DFT results

crystal; symmetry; system; expt.; theory; remark; result
alpha-MnS; Fm-3m; at 3 GPa; MnS (rock salt, Fm-3m) at ambient pressure: highest zone-centre phonon = 185 cm⁻¹ (infrared reflectance); PBE; "not the ground state; without LO-TO splitting"; highest zone-center phonon frequency 252 cm⁻¹
CdPbSn; Fmmm; -; -; LDA; -; density of states within about 0.2 eV of the Fermi level 0.397 states/eV per atom
karrooite (MgTi2O5); -; -2% isotropic strain within the (100) plane; unstrained MgTi2O5 (Cmcm): volume = 11.37 Å³/atom (diffraction); PET-OMAD-S (machine-learned potential); -; volume 11 Å³ per atom
Ge3Si7; Cm; -1.6% uniaxial strain along [010]; Si0.70Ge0.30 (alloy, amorphous): optical gap = 1.5 eV (film, hydrogenated amorphous alloy); HSE06@PBE; -; calculated band gap 0.8 eV